Within N12, trigonal PdPt₂NiGe₂ (P3m1) (external pressure of 4.5 GPa) is found to have a mean atomic volume of 14.2 Å³/atom.
PdSi2 (I4/mmm) was studied in GGA-PBEsol, where its mean atomic volume equals 14.7 Å³/atom.
As measured, LaIr2 (Fd-3m) has a volume of 18.92 Å³/atom (diffraction). cubic LaIr₂ (Fd-3m) was studied in r²SCAN, where its mean atomic volume equals 19.1 Å³/atom.
Experiment gives unstrained LiLa2RuO6 (P21/c) a volume of 12.20 Å³/atom (diffraction). Within r²SCAN, double perovskite LiLa₂RuO₆ (-1.2% isotropic strain within the (001) plane) is found to have a mean atomic volume of 12.1 Å³/atom.
Pb7S5Se2 (R-3m) (at 2 GPa) was studied in r²SCAN, where its mean atomic volume equals 26.5 Å³/atom.
orthorhombic Ni₂SnSb (Amm2) was studied in GGA-PBEsol, where its mean atomic volume equals 16.1 Å³/atom.
In experiments on unstrained Mn2AlB2 (Cmmm), the volume is 9.35 Å³/atom (diffraction). Within GGA-PBEsol, manganese aluminum boride MAB phase (Cmmm) (uniaxial strain ∥ [001]: +2%) is found to have a mean atomic volume of 8.9 Å³/atom.
Within PET-MAD-S 1.6 (machine-learned potential), monoclinic IrSnTe₄ (C2) is found to have a mean atomic volume of 28.2 Å³/atom.
stannite-type copper cadmium tin sulfide (uniaxial strain ∥ [100]: -1%) was studied in MACE-MPA-0+D3(BJ) (machine-learned potential), where its mean atomic volume equals 20.8 Å³/atom.
Within rev-vdW-DF2, Sc2In4Te3S5 (Pm) is found to have a mean atomic volume of 27.8 Å³/atom.
rhombohedral FeNi₂Au (R-3m) (+0.75% isotropic strain within the (0001) plane) was studied in CHGNet 0.3.0 (machine-learned potential), where its mean atomic volume equals 13.4 Å³/atom.
Within TM, Hg2BeSeTe2 (P3m1) is found to have a mean atomic volume of 28.4 Å³/atom.
Within GGA-PBEsol, orthorhombic Pb₃SnSe₃Te (Amm2) (-2% isotropic strain within the (001) plane) is found to have a mean atomic volume of 28.3 Å³/atom.
Experimentally, VC (Fm-3m) has a volume of 9.14 Å³/atom (diffraction). hexagonal vanadium carbide (VC) (P6₃/mmc) (hexagonal wurtzite as starting point) was studied in GFN1-xTB (tight binding), where its mean atomic volume equals 10.2 Å³/atom.
As measured, HgO (Imm2) at ambient pressure has a volume of 16.13 Å³/atom (diffraction). Within AM05, rock-salt mercury(II) oxide (Fm-3m) (external pressure of 16 GPa) is found to have a mean atomic volume of 13.0 Å³/atom.
orthorhombic LaNi₄Si (Cmmm) was studied in SevenNet-l3i5 (machine-learned potential), where its mean atomic volume equals 14.4 Å³/atom.
monoclinic C₆Cl₄S₆Ru₂ (C2/m) (external pressure of 2 GPa) was studied in r2SCAN+rVV10, where its mean atomic volume equals 23.1 Å³/atom.
In experiments on CaTe (Fm-3m) at ambient pressure, the volume is 31.93 Å³/atom (diffraction). Within HSE, B2 calcium telluride (external pressure of 0.5 GPa) is found to have a mean atomic volume of 29.7 Å³/atom.
Within GGA-PBEsol, orthorhombic TaMo₂Pt₂Al₄ (C222) (external pressure of 4 GPa) is found to have a mean atomic volume of 15.0 Å³/atom.
tetragonal V₈Au (I4/mmm) (uniaxial strain ∥ [001]: -1%) was studied in r²SCAN, where its mean atomic volume equals 13.6 Å³/atom.
Within MACE-MPA-0 (machine-learned potential), tetragonal RbCuMnTe₂ (I-4m2) is found to have a mean atomic volume of 29.8 Å³/atom.
Within GGA-PBEsol, orthorhombic SrRhO₃ (Imma) is found to have a mean atomic volume of 12.0 Å³/atom.
Within MACE-MPA-0 (machine-learned potential), monoclinic MnFe₄Pt₂Ni (P2/m) (atomic ordering with Pmmm symmetry) is found to have a mean atomic volume of 13.0 Å³/atom.
Within r²SCAN, hexagonal MgCdZnSe₃ (P6₃mc) is found to have a mean atomic volume of 25.9 Å³/atom.